* ordered Cd0.8Zn0.2Se0.8Te0.2 (R3m, rhombohedral), -1% uniaxial strain along [0001]: PBE lattice constant a 4.388 Å, lattice constant c 53.33 Å, density 5.369 g/cm³, mean distance to the nearest neighbour 2.638 Å, shortest distance from Cd to its first shell of neighbours 2.662 Å, longest distance from Cd to its first shell of neighbours 2.837 Å
* GePbCSn (P3m1): rev-vdW-DF2 energy of formation 0.7 eV/atom
* K2CoVF8 (Cmme): PBE+U volume 15 Å³/atom
* La2Mn2O3Se2 (I4/mmm, tetragonal): r2SCAN largest spin moment on one atom 3.916 μB; vs measured: ordered moment = 4.147 μB (for Mn, 6 K, neutron powder diffraction)
* As3Ga2In4P3 (Cm, monoclinic), -2.25% uniaxial strain along [001], other dimensions held: PBEsol mean distance to the nearest neighbour 2.471 Å, shortest distance from P to its first shell of neighbours 2.402 Å, longest distance from P to its first shell of neighbours 2.534 Å
* alpha-cristobalite germania, -1.6% biaxial strain in the (110) plane: MACE-MPA-0 (machine-learned potential) energy relative to the unstrained cell 1.027 meV/atom, mean in-plane stress, positive in tension -0.651 GPa
* CdLi2O4Si (C2/m, monoclinic), -2.4% biaxial strain in the (001) plane: PBEsol longest distance from Si to its first shell of neighbours 1.855 Å, strain normal to the (001) plane 1.399 %
* Mn3Pt (Pm-3m, cubic): PET-OMat-S (machine-learned potential) (remark: not the ground state) longitudinal speed of sound in a polycrystal 5.309 km/s, transverse speed of sound in a polycrystal 2.745 km/s, elastic Debye temperature 388.2 K
* magnesium tin nitride (P3m1, trigonal), on the lattice of MgGeN2: PBE (remark: doubtful: the gap is so narrow that the bands may be inverted) mean electron mass 0.09 m_e
* Ag2I3 (R-3c, rhombohedral), at 4 GPa: GFN1-xTB (tight binding) density of states within about 0.2 eV of the Fermi level 0.794 states/eV per atom
* zinc-blende scandium nitride (F-43m, cubic): GW (G0W0@LDA) calculated band gap 3.6 eV; vs measured: ScN (Fm-3m): band gap = 0.9 eV
* WMo3O12 (Pm), -1.2% biaxial strain in the (001) plane: r2SCAN+rVV10 lowest optical phonon at the zone centre (negative if imaginary) 44.14 cm⁻¹